crystal; symmetry; system; experiment; method; remark; result
ZnTa2O6; P42/mnm; -; -; r2SCAN+D3; of the electrons alone, at long wavelengths; "refractive index 2.26; birefringence 0.0793"
Ta4AlC3; P63/mmc; -; -; vdW-DF2; -; "elastic constant C33 369 GPa; elastic constant C44 108 GPa; elastic constant C66 139 GPa"
half-Heusler TiCoSb; -; -; -; rVV10; -; magnetic moment 0.00 μB/atom
NbBr5; P-1; -; volume 30.28 Å³/atom (215 K, diffraction); vdW-DF-cx; -; volume 30.6 Å³/atom
chalcopyrite MnGeAs2; -; structure relaxed at the r²SCAN level; -; CAM-B3LYP; -; calculated least direct gap 4.23 eV
LaAgSb2; P4/nmm; -; -; PBEsol; -; volume 25.5 Å³/atom
Tl2CeP2S7; P21/c; -; -; BLYP; it relaxed far from the starting structure; magnetic moment 0.08 μB/atom
monoclinic Cu6Sn5; -; -; shear modulus 35.9 GPa (ultrasonic pulse-echo), Young's modulus 130 GPa (nanoindentation), Poisson's ratio 0.31 (ultrasonic pulse-echo); rev-vdW-DF2; -; "isotropic shear modulus 35.9 GPa; isotropic Young's modulus 94.2 GPa; isotropic Poisson's ratio 0.312; elastic constant C11 140 GPa; elastic constant C12 59.1 GPa; elastic constant C13 55.8 GPa"
Dy4GaSbS9; Aea2; -; volume 21.73 Å³/atom (293 K, diffraction); PBE; -; volume 22.2 Å³/atom
Li2MoO3(TeO3); P21/c; structure relaxed at the r²SCAN level; -; evGW0; -; calculated band gap 5.55 eV
Ti2GaN; P63/mmc; -; -; vdW-DF2; -; volume 13.9 Å³/atom
orthorhombic SiS2; Ibam; -; a = 5.564 Å (structure determination, on the paper's own axes); PBEsol; -; "lattice constant a 6.041 Å; lattice constant b 9.373 Å; lattice constant c 5.545 Å"
CdCl2-type NiI2; -; cell and atomic positions from r²SCAN+U+rVV10; -; r2SCAN+U+rVV10 with independent particles and r2SCAN+U+rVV10's gap; -; electronic permittivity 6.34
RbFeMo2O8; P-3m1; -; -; r2SCAN+rVV10; the highest polar mode's; TO phonon at Γ 968 cm⁻¹
orthorhombic ZnSb; -; -; formation enthalpy -15.8 kJ/mol (at 298 K, by drop solution calorimetry); BLYP; -; formation energy -0.06 eV/atom
FeOCl; Pmmn; -; bulk modulus 45 GPa (FeOCl type, 6 K, XRD equation of state); r2SCAN+U+rVV10; -; bulk modulus 44 GPa
KInS2; C2/c; -; -; SCAN; -; calculated band gap 2.63 eV
Mg3Cd; P63/mmc; -; a = 6.306, c = 5.08 Å (DO19); revPBE; -; "lattice constant a 6.405 Å; lattice constant c 5.090 Å"
half-Heusler TiNiSn; -; -; -; HSE06; -; formation energy -0.58 eV/atom
2D layered perovskite Cs3Sb2I9; -; -; volume 46.04 Å³/atom (diffraction); vdW-DF2; -; volume 50.6 Å³/atom
cubic double perovskite Ba2MgWO6; -; -; a = 8.134 Å (295 K, X-ray diffraction); PBE+D3; -; lattice constant a 8.113 Å
zinc-blende BP; -; -; a = 4.538 Å; HSE06; -; lattice constant a 4.525 Å
Ta3N5; Cmcm; structure relaxed at the r²SCAN level; -; r2SCAN0; -; calculated band gap 3.21 eV
phenacite-type Zn2GeO4; -; -; -; LDA; -; formation energy -1.82 eV/atom